First-principles data

With PET-OMat-S+D3(BJ) (machine-learned potential), we obtain for CdHgZnTe3 [P3m1] a compression modulus of 41 GPa.
With HSE06@PBE, we obtain for LiSe2O2Cl [Imm2] (on the lattice of LiS2O2Cl) a calculated minimum direct energy gap of 1.933 eV.
With revTPSS, we obtain for CuMnSb [I-4m2] (-3% uniaxial strain along [100]) a calculated bandgap of 0.00 eV. Experiment gives unstrained CuMnSb (F-43m) a band gap of 0 eV (a metal, no gap).
With PBE+D4, we obtain for a sheet of Ga4TeSe2S a calculated bandgap of 1.40 eV.
With PET-MAD-S 1.6 (machine-learned potential), we obtain for SrIn2P2 [P63/mmc] an average volume per atom of 26.4 Å3/atom. As measured, SrIn2P2 (P63/mmc) has a volume of 25.86 Å³/atom (90 K, diffraction).
Calculations on Ti4Al3C6 [P63/mmc] (on the lattice of Zr4Al3C6) with DFT-PBEsol yield a calculated bandgap of 0.00 eV.
With DFT-PBE, we obtain for GaAl3P2As2 [Pm] (-1% biaxial strain in the (001) plane) (remark: without LO-TO splitting) an ω_max(Γ) of 427 cm⁻¹.
Calculations on RuCoNi [I4mm] with DFT-PBE yield an average volume per atom of 11.9 Å3/atom.
With DFT-PBEsol, we obtain for TiGeSi2O8 [P3m1] (at 15 GPa) an average volume per atom of 17.7 Å3/atom.
With DFT-PBEsol, we obtain for SnSi2 [P-3m1] an average volume per atom of 24.0 Å3/atom.
With DFT-PBE, we obtain for W6MoN7 [Cm] (+1% uniaxial strain along [010]) an average volume per atom of 10.4 Å3/atom.
With DFT-PBEsol, we obtain for Cu3AsSe2S2 [Cmm2] (remark: doubtful: it includes the strain energy of another functional's geometry) a formation enthalpy of -0.02 eV atom⁻¹.
Calculations on B3P2N [Cmc21] with GFN1-xTB (tight binding) yield a hole eff. mass (directional harmonic avg.) of 0.383 m_0, a GH of 164.4 GPa, an E_VRH of 388.6 GPa, a Poisson's ratio (Voigt–Reuss–Hill average) of 0.182 and an empirical Vickers hardness estimate of 24.83 GPa.
With PBE+rVV10L, we obtain for Li3PO4 [I4/mmm] a me* of 1.06 m_0.
Calculations on HfNbTi2O8 [Cmmm] with DFT-PBEsol yield a formation enthalpy of -3.06 eV atom⁻¹.
With PBE+D3(BJ), we obtain for MoCrO5S [Pm] (-0.5% biaxial strain in the (001) plane) an a-axis length of 4.271 angstrom, a lattice parameter b of 6.164 angstrom, a c-axis lattice parameter of 5.576 angstrom, a density ρ of 3.166 g/cc, an average nearest-neighbor distance ⟨dNN⟩ of 1.723 angstrom and a shortest bond length from S to its first coordination sphere of 1.998 angstrom.